crystal, symmetry, system, method, remark, result, expt.
WMo, Cmmm, +0.75% biaxial strain in the (010) plane, EAM (force field), without LO-TO splitting, ω_max(Γ) 260 cm-1, -
RuCo2Cu, C2/m, -, SevenNet-0 (machine-learned potential), not the ground state, bulk elastic modulus 180 GPa, -
CsNiCl3, P63/mmc, -1.2% uniaxial strain along [0001], PBEsol, -, volume 25.2 A^3/atom, "unstrained CsNiCl3 (P63/mmc): volume 25.93 Å³/atom (100 K, diffraction)"
trigonal SnTiMoSe₆, #156, -, rev-vdW-DF2, -, volume 22.6 A^3/atom, -
trigonal TaNbC, #156, +0.75% biaxial strain parallel to (0001), PBE, -, "near-Fermi-level density of states (DOS, window half-width ≈ 0.2 eV) 0.301 states/eV per atom", -
rhombohedral ordered Sn₁.₅Ge₁.₅As₄, #146, uniaxially strained by -1% along [0001], PBE, -, strain energy Es 0.555 meV/atom; axial stress under uniaxial loading (tensile positive) -0.673 GPa, -
monoclinic YSc₃In₂N₆, #8, uniaxially strained by -0.75% along [100], PBE, doubtful, CBM effective mass 0.37 m₀, -
cubic Zn₄GeBr₄, #215, -, PET-OMat-S (machine-learned potential), -, formation enthalpy -0.32 eV atom⁻¹, -
Cu6GaBi, Pmm2, -, r2SCAN, -, cell length a 4.159 Å; cell length b 5.878 Å; cell length c 4.614 Å; theoretical density 9.716 g/cm³; mean distance to the closest neighbouring atom 2.550 Å, -
rhombohedral ordered Mg₀.₂Zn₀.₈Se, #160, -, PBEsol, -, volume 23.1 A^3/atom, -
trigonal ordered Cd₀.₂₅Zn₀.₇₅S, #156, -, PET-MAD-S 1.6+D3(BJ) (machine-learned potential), -, bulk elastic modulus 73 GPa, -
tetragonal PbSi₅N₈, #82, -, PET-OMat-S (machine-learned potential), -, bulk elastic modulus 213 GPa, -